Computed values

compound	space group	case	functional	result	measured
In3NP2	P3m1, trigonal	-	DFT-r2SCAN	unit-cell parameter a 3.965 angstrom; length of lattice vector c 9.776 angstrom; ρ_calc 5.246 g/cc; average nearest-neighbor distance 2.362 angstrom; shortest In–neighbor distance in the first coordination shell 2.173 angstrom; maximum distance from In to its first-shell neighbors 2.547 angstrom	-
6H-Ba4Ta2O9	P6_3/m, hexagonal	uniaxial strain ∥ [1-100]: +2.4%	DFT-HSE06	unit-cell parameter a 6.189 angstrom; length of lattice vector c 16.36 angstrom; ρ_calc 6.562 g/cc; average nearest-neighbor distance 2.146 angstrom; shortest Ta–neighbor distance in the first coordination shell 1.892 angstrom; maximum distance from Ta to its first-shell neighbors 1.897 angstrom	unstrained Ba4Ta2O9 (P63/m): a = 6.189, c = 16.128 Å (diffraction)
stannic sulfide (SnS2)	Fd-3m, cubic	at 2 gigapascals	DFT-HSE06	unit-cell parameter a 10.27 angstrom; ρ_calc 4.483 g/cc; average nearest-neighbor distance 2.549 angstrom; shortest Sn–neighbor distance in the first coordination shell 2.549 angstrom; maximum distance from Sn to its first-shell neighbors 2.549 angstrom; relative volume change -4.061 %	SnS2 (berndtite, P-3m1) at ambient pressure: density 4.5 g/cm³ (synthetic)
RbPrSe2	R-3m, rhombohedral	at 0.5 gigapascals	DFT-PBEsol	unit-cell parameter a 4.300 angstrom; length of lattice vector c 23.40 angstrom; ρ_calc 5.110 g/cc; average nearest-neighbor distance 3.053 angstrom; shortest Se–neighbor distance in the first coordination shell 2.935 angstrom; maximum distance from Se to its first-shell neighbors 2.935 angstrom	RbPrSe2 (R-3m) at ambient pressure: a = 4.352, c = 23.655 Å (153 K, diffraction)
RuPd3Ge4	Pm, monoclinic	under biaxial strain of +1% in the (001) plane	DFT-r2SCAN	unit-cell parameter a 5.861 angstrom; cell length b 3.380 angstrom; length of lattice vector c 6.404 angstrom; ρ_calc 9.304 g/cc; average nearest-neighbor distance 2.485 angstrom; shortest Ru–neighbor distance in the first coordination shell 2.442 angstrom	-
Mg2LaTaO6	R-3, rhombohedral	-	DFT-HSE06	unit-cell parameter a 5.566 angstrom; length of lattice vector c 14.31 angstrom; ρ_calc 6.027 g/cc; average nearest-neighbor distance 2.042 angstrom; shortest Ta–neighbor distance in the first coordination shell 1.995 angstrom; maximum distance from Ta to its first-shell neighbors 1.995 angstrom	-
LaLuCu2O6	R32	at 4 GPa	DFT-r2SCAN	unit-cell parameter a 5.414 angstrom; length of lattice vector c 12.74 angstrom; ρ_calc 8.270 g/cc; average nearest-neighbor distance 2.005 angstrom; shortest Cu–neighbor distance in the first coordination shell 1.921 angstrom; maximum distance from Cu to its first-shell neighbors 1.949 angstrom	-
HfVF6	Fm-3m, cubic	-	DFT-r2SCAN	unit-cell parameter a 8.106 angstrom; ρ_calc 4.283 g/cc	a = 8.042 Å (diffraction)
Hg3Zn3Se4Te2	P3m1, trigonal	-	DFT-r2SCAN	unit-cell parameter a 4.294 angstrom; length of lattice vector c 21.05 angstrom; ρ_calc 6.765 g/cc; average nearest-neighbor distance 2.547 angstrom; shortest Te–neighbor distance in the first coordination shell 2.633 angstrom; maximum distance from Te to its first-shell neighbors 2.804 angstrom	-
MgZnSe2	P-6m2, hexagonal	uniaxial strain ∥ [0001]: +3%	DFT-PBEsol	unit-cell parameter a 4.326 angstrom; length of lattice vector c 5.817 angstrom; ρ_calc 4.362 g/cc; average nearest-neighbor distance 2.498 angstrom; shortest Mg–neighbor distance in the first coordination shell 2.498 angstrom; maximum distance from Mg to its first-shell neighbors 2.908 angstrom	-
TaSn2	Fddd	-	DFT-r2SCAN	unit-cell parameter a 5.683 angstrom; cell length b 9.812 angstrom; length of lattice vector c 19.27 angstrom; ρ_calc 10.34 g/cc; average nearest-neighbor distance 2.884 angstrom	a = 5.628, b = 9.801, c = 19.177 Å (diffraction, on the paper's own axes)
33R-SiC	R3m	-	DFT-r2SCAN	unit-cell parameter a 3.078 angstrom; length of lattice vector c 83.07 angstrom; ρ_calc 3.225 g/cc; average nearest-neighbor distance 1.884 angstrom; shortest Si–neighbor distance in the first coordination shell 1.883 angstrom; maximum distance from Si to its first-shell neighbors 1.893 angstrom	a = 3.073, c = 82.96 Å (33R); SiC (α (2H), P63mc): density 3.18 g/cm³ (single crystal, whiskers)